Calculated properties

InAl2N3 in P3m1, (11-20) surface, 6.5 Å film by LDA -> CBM depth below vacuum 4.31 eV
NiSi in Pmmn by PBEsol -> volume per atom 11.3 Å^3/atom; vs measured: NiSi (Pnma): volume = 12.15 Å³/atom (diffraction)
NbIrSi in Pnma by PET-OMAD-S (machine-learned potential) -> volume per atom 14.6 Å^3/atom; vs measured: volume = 14.76 Å³/atom (diffraction)
ScAlN2 in P4/mmm, (110) surface, 6.4 Å thick by PBEsol -> CBM depth below vacuum 2.35 eV
MnFe2Co in P4mm by LDA -> density of electronic states g(E) within roughly 0.2 eV on either side of the Fermi level 0.839 states/eV per atom, average band velocity magnitude at E_F 2.275 10⁵ m/s, spin polarization near the Fermi level 45.70 %, largest single-site spin moment (m_max) 2.640 μ_B
AlGa3As4 in Pm-3m by PBEsol -> volume per atom 18.5 Å^3/atom
Nb2Mo3 in C2/m, (100) surface, 19.4 Å thick by PBEsol -> density of electronic states g(E) within roughly 0.2 eV on either side of the Fermi level 0.630 states/eV per atom
D022 TaAl3 in I4/mmm, (100) surface, 15.3 Å film by LDA -> work function φ 4.52 eV; vs measured: TaAl3 (phase not stated): work function = 3 eV (1500 K, approximate)